Calculated properties

DFT-PBE predicts that SnAgNaCdSe4 in C2 (at 2 GPa) has a mean electron mass of 0.17 electron masses.
HSE06@PBE predicts that Mo3WS8 in Pmm2 has a calculated band gap of 1.38 eV.
DFT-PBEsol predicts that Pb2CGe in R3m has a density of states at the Fermi level of 0.261 states/eV per atom and a mean Fermi velocity of 8.077 10⁵ m/s.
HSE06@PBE predicts that In2Ga3Al3N8 in Pm (-2% biaxial strain in the (001) plane) has a calculated band gap of 2.13 eV.
rSCAN gives GaAlIn6Te8 in Amm2 (remark: doubtful: it includes the strain energy of another functional's geometry) an energy of formation of -0.39 eV per atom.
PW91 predicts that BaPbSn2O6 in I4mm has a calculated smallest direct gap of 1.061 eV.
DFT-PBEsol gives Ni4GeSi3 in R3 a density of states within about 0.2 eV of the Fermi level of 0.360 states/eV per atom.
DFT-PBE predicts that Zn3SO2 in Cmc21 (+0.5% biaxial strain in the (001) plane) has a hole mass (harmonic mean over directions) of 0.471 m_e, an energy relative to the unstrained cell of 0.369 meV/atom and a mean in-plane stress, positive in tension of 0.893 GPa.
DFT-PBE predicts that Ti3Zr2N5 in C2/m has a lattice constant a of 10.34 Å, a lattice constant b of 3.115 Å, a lattice constant c of 7.630 Å, a density of 6.145 g/cm³, a mean distance to the nearest neighbour of 2.132 Å and a β of the conventional cell of 119.4 °.
PW91 predicts that Ga2CuNaO4 in P-6m2 (remark: doubtful: it includes the strain energy of another functional's geometry) has an energy of formation of -1.49 eV per atom.
PET-MAD-S 1.6 (machine-learned potential) predicts that AlScIn2N4 in P3m1 has a lowest optical phonon at the zone centre (negative if imaginary) of 74.51 cm⁻¹.
MACE-MPA-0 (machine-learned potential) gives Pt3Ag3Si2 in Pmmm a lowest optical phonon at the zone centre (negative if imaginary) of -97.38 cm⁻¹.
SevenNet-0 (machine-learned potential) gives Zr2WTiSi4 in Pm an energy of formation of -0.70 eV per atom.
DFT-PBEsol gives CuZnTe2 in P4/mmm a volume of 21.1 Å³ per atom.
GW (G₀W₀@PBE) gives double perovskite YNaCs2Cl6 a calculated smallest direct gap of 7.990 eV.
DFT-PBE gives TaTiSiGe in Cm a shortest distance from Si to its first shell of neighbours of 2.556 Å and a longest distance from Si to its first shell of neighbours of 2.836 Å.
DFT-HSE06 predicts that Mg2GeSnO6 in Cc has a calculated band gap of 3.84 eV.
DFT-PBE predicts that antifluorite PtK2Cl6 has a volume of 27.9 Å³ per atom. Experimentally, it has a volume of 25.14 Å³/atom (100 K, diffraction).
PW91 gives Sr2TiNbO6 in P4/mmm (+1.5% uniaxial strain along [100], other dimensions held) a density of states within about 0.2 eV of the Fermi level of 0.206 states/eV per atom.
DFT (LDA) gives Sn2GeSi in P3m1 (+2% uniaxial strain along [0001]) a density of states within about 0.2 eV of the Fermi level of 0.232 states/eV per atom and a uniaxial stress, positive in tension of 1.981 GPa.
PBE0 predicts that Cd2AsCl in P3m1 (-3.6% biaxial strain in the (0001) plane, other dimensions held) has a calculated band gap of 0.00 eV.
GFN1-xTB (tight binding) predicts that AlGa4P5 in I-4m2 (remark: without LO-TO splitting) has a top optical phonon of 395 cm⁻¹.
EAM (force field) predicts that NiFe in R-3m has a volume of 11.2 Å³ per atom. In the lab, NiFe (P4/mmm) shows a volume of 11.49 Å³/atom (diffraction).
DFT-PBE gives Al2CoTi in P4/mmm a resistivity times mean free path, ρλ (in the basal plane) of 9.846 10⁻¹⁶ Ω m² and a resistivity times mean free path, ρλ (along c) of 10.23 10⁻¹⁶ Ω m².